Simulation summary

Q: What does DFT (PBEsol) give for WHfO$_{5}$ in Pm, #6?
A: The average electron effective mass is 0.62 mₑ.

Task: estimate the PET-OMat-S (machine-learned potential) result for Na6PbWO8 in P2.
Answer: lowest optical-branch frequency at the BZ center (negative for an imaginary mode) 48.69 cm⁻¹

Q: What does rVV10 give for HgSbSe$_{2}$ in R-3m, #166?
A: The density of states N(E) averaged over approximately E$_{F}$ ± 0.2 eV is 0.516 states/eV per atom and the Fermi-surface average of v$_{F}$ is 6.669 10⁵ m/s.

As measured, TaC (cubic, Fm-3m) has a density of 14.5 g/cm³ (293 K).
Q: What does DFT (PBEsol) give for TaC (tantalum carbide) in P6$_{3}$/mmc, #194?
A: The mass density is 12.41 g/cc, the average nearest-neighbor distance is 2.131 Å, the lattice constant a is 3.690 Å, the c-axis length is 4.376 Å and the average distance from the Ta site to its 4 nearest neighbors is 2.145 Å.

Task: estimate the PET-MAD-S 1.6 (machine-learned potential) result for Ti$_{3}$HfO$_{8}$ in Immm, #71 (+1.2% biaxial strain in the (001) plane).
Answer: energy difference ΔE with respect to the unstrained lattice 5.786 meV/atom and average in-plane normal stress (+ tensile, − compressive) 6.960 GPa

Experimentally, MnSiN2 (Pna21) has a = 5.268, b = 6.513, c = 5.074 Å (293 K, powder XRD, on the paper's own axes). Experimentally, unstrained MnSiN2 (β-NaFeO2 type, Pna21) has a density of 4.22 g/cm³ (directly measured, not X-ray).
Task: estimate the DFT (PBEsol) result for MnSiN2 in Pna21 (+3.6% biaxial strain in the (001) plane).
Answer: lattice constant a 5.347 Å, b-axis lattice constant 6.561 Å, c-axis length 4.941 Å, mass density 4.255 g/cc, average nearest-neighbor distance 1.839 Å and min. Mn–1NN distance 2.076 Å

Q: What does DFT (LDA) give for AlGaNP in Pmc2$_{1}$, #26?
A: The theoretical smallest valence-to-conduction band gap at the same k-point is 0.745 eV.

Task: estimate the MACE-MPA-0+D3(BJ) (machine-learned potential) result for AgAuO$_{8}$Cl$_{2}$ in R3m, #160.
Answer: enthalpy of formation 0.06 eV atom⁻¹

Task: estimate the SevenNet-l3i5 (machine-learned potential) result for ScGa$_{3}$O$_{6}$ in R3, #146 (remark: without LO-TO splitting).
Answer: highest-frequency Γ mode without LO–TO splitting 635 cm⁻¹

Task: estimate the PET-OMAD-S (machine-learned potential) result for Sn$_{2}$Cu$_{3}$Ag$_{3}$ in Pm, #6 (-1.5% uniaxial strain along [010]).
Answer: atomic volume 16.0 Å^3/atom

Task: estimate the DFT (PBEsol) result for Ta$_{2}$LiNaS$_{6}$ in R32, #155 (at 5 GPa).
Answer: atomic volume 18.7 Å^3/atom

Q: What does HSE06@PBE give for GaTlSTe in Pm, #6?
A: The theoretical band-gap energy is 0.75 eV.

Task: estimate the mBJ result for HfZrGeTiO$_{8}$ in I-4, #82.
Answer: harmonic average of the effective mass of holes over crystal directions 2.422 mₑ

In experiments on Ge (diamond, Fd-3m), the bulk modulus is 74.9 GPa (0 K).
Task: estimate the DFT (PBE) result for R8 Ge in R-3.
Answer: K$_{0}$ 55 GPa

In the lab, AlAs (zinc blende, F-43m) shows a highest zone-centre phonon of 363 cm⁻¹ (Raman).
Task: estimate the GFN1-xTB (tight binding) result for wurtzite AlAs in P63mc (remark: without LO-TO splitting).
Answer: highest-frequency Γ mode without LO–TO splitting 343 cm⁻¹

Task: estimate the GFN1-xTB (tight binding) result for GeSi$_{3}$ in R3m, #160.
Answer: lowest optical-branch frequency at the BZ center (negative for an imaginary mode) 79.09 cm⁻¹